DFT results

With PET-OMAD-S (machine-learned potential), we obtain for L12 Pt3Sc (space group Pm-3m) an incompressibility of 201 GPa.

With DFT-LDA, we obtain for rhombohedral ordered Hg0.5Mg0.5S (space group R3m) an incompressibility of 63 GPa.

Calculations on CsK3Cl4 (space group Pm-3m) with GGA-PBE yield an incompressibility of 15 GPa.

Calculations on tetragonal ordered ZnTe0.5Se0.5 (space group P-4m2) with GGA-PBEsol yield an incompressibility of 56 GPa.

With GGA-PBEsol, we obtain for C15 Al2La an incompressibility of 72 GPa. Measurements on it find a bulk modulus of 69 GPa.

With r²SCAN, we obtain for AgCuAl (space group F-43m) an incompressibility of 96 GPa.

With GGA-PBEsol, we obtain for SiGe (space group R-3m) an incompressibility of 81 GPa.

Calculations on tetragonal AlB2N2P (space group I-4m2) with SevenNet-0 (machine-learned potential) (remark: doubtful: it relaxed to a cell whose proportions differ from the given one's by over 8%) yield an incompressibility of 194 GPa.

Calculations on cubic AsB (space group F-43m) (at a pressure of 5 GPa) with GGA-PBEsol yield an incompressibility of 159 GPa. In experiments on AsB (zinc blende, F-43m) at ambient pressure, the bulk modulus is 148 GPa.

Calculations on rhombohedral B6Nb2Ta (space group R-3m) with GGA-PBE yield an incompressibility of 295 GPa.

Calculations on tetragonal AgAl (space group P4/nmm) with GGA-PBEsol yield an incompressibility of 102 GPa.

Calculations on B1 FNa with GGA-PBEsol yield an incompressibility of 50 GPa. When FNa (Fm-3m) is measured, the bulk modulus is 46.5 GPa (NaCl structure, 298 K, adiabatic).

With r²SCAN, we obtain for face-centered cubic Tc an incompressibility of 318 GPa. When Tc (P63/mmc) is measured, the bulk modulus is 281 GPa.

Calculations on KMgH3 (space group Pm-3m) with GGA-PBEsol yield an incompressibility of 37 GPa.

Calculations on rhombohedral C2TaV (space group R3m) with PET-OMat-S (machine-learned potential) yield an incompressibility of 199 GPa.

With GGA-PBEsol, we obtain for bcc Au an incompressibility of 175 GPa. In experiments on Au (fcc), the bulk modulus is 167 GPa (single crystal, 298 K, derived from measured single-crystal elastic constants).